Simulation summary

Within LDA, TiCrN2 (space group P4/mmm) (+2.4% biaxial strain in the (110) plane) is found to have a magnetization M of 0.58 μB per atom.
Within PBEsol, CoCuIn2 (space group P-6m2) (at 6 gigapascals) is found to have a magnetization M of 0.16 μB per atom.
Within PBEsol, FeCu3 (space group P4/mmm) (biaxially strained by +1.2% in the (001) plane) is found to have a magnetization M of 0.00 μB per atom.
Within PBE, HfFe5Sn2Ge2 (space group Cm) is found to have a magnetization M of 0.84 μB per atom.
Within PBE, cubic copper(II) chromite is found to have a magnetization M of 0.71 μB per atom. In the lab, CuCr2O4 (tetragonally distorted normal spinel, I41/amd) shows a saturation moment per atom of 0.071 μB.
KEuPd5Ag5 (space group Cmm2) was studied in PBEsol, where its magnetization M equals 0.56 μB per atom.
BaMnSb2 (space group I4/mmm) (+1.5% uniaxial strain along [110], other dimensions held) was studied in AM05, where its magnetization M equals 0.00 μB per atom.
Within r2SCAN, L12 Fe3Ni is found to have a magnetization M of 2.28 μB per atom.
PdNi (space group R-3m) (-2% biaxial strain in the (0001) plane) was studied in WC, where its magnetization M equals 0.51 μB per atom.
stannite copper iron tin sulfide (uniaxial strain ∥ [110]: +1.5%) was studied in PBE, where its magnetization M equals 0.49 μB per atom.
MnNiAgIn (space group P4mm) was studied in PBE (remark: not the ground state), where its magnetization M equals 0.96 μB per atom.
Within PBE, Heusler Ni2MnIn is found to have a magnetization M of 1.06 μB per atom. As measured, Ni2MnIn (Fm-3m) has a saturation moment per atom of 1.1 μB (powder, ground-state spontaneous magnetisation).
MnRuAs (space group P-62m) (at 6 gigapascals) was studied in PBEsol, where its magnetization M equals 1.29 μB per atom. As measured, MnRuAs (Fe2P type, P-62m) at ambient pressure has a saturation moment per atom of 1.3 μB.
Within PBEsol, bcc Fe (space group Im-3m) is found to have a magnetization M of 2.16 μB per atom. In experiments on it, the saturation moment per atom is 2.22 μB (from saturation magnetisation).
Co2Zn2In2O7 (space group P63/mmc) was studied in PBE+U, where its magnetization M equals 0.00 μB per atom.
Cr2CN (space group R-3m) (alternating spin-up and spin-down (0001) planes) was studied in PBE, where its magnetization M equals 0.00 μB per atom.